Calculated properties

crystal; symmetry; case; functional; result; observed
Fe6HfGe6; P6/mmm; -0.8% biaxial strain in the (10-10) plane; PBEsol; volume 12.9 Å³ per atom; unstrained Fe6HfGe6 (P6/mmm): volume 13.47 Å³/atom (diffraction)
Cd6Pb2Se4Te3S; Fmm2; -; HSE06; "lattice constant a 8.979 Å; unit-cell parameter b 9.062 Å; lattice parameter c 26.20 Å; crystal density 5.671 g/cm^3; ⟨dNN⟩ 2.717 Å"; -
CrCo2Ni9; P4/mmm; -; MACE-MPA-0 (machine-learned potential); "G_Hill 108.6 GPa; VRH Young's modulus 278.5 GPa; elastic constant C11 312.3 GPa; elastic constant C12 165.9 GPa; elastic constant C13 161.1 GPa; elastic constant C33 311.8 GPa"; -
La2Ni3MnSi4; P-4m2; -; PET-OMat-S (machine-learned potential); min. optical phonon freq. at Γ (imag. as negative) 98.39 1/cm; -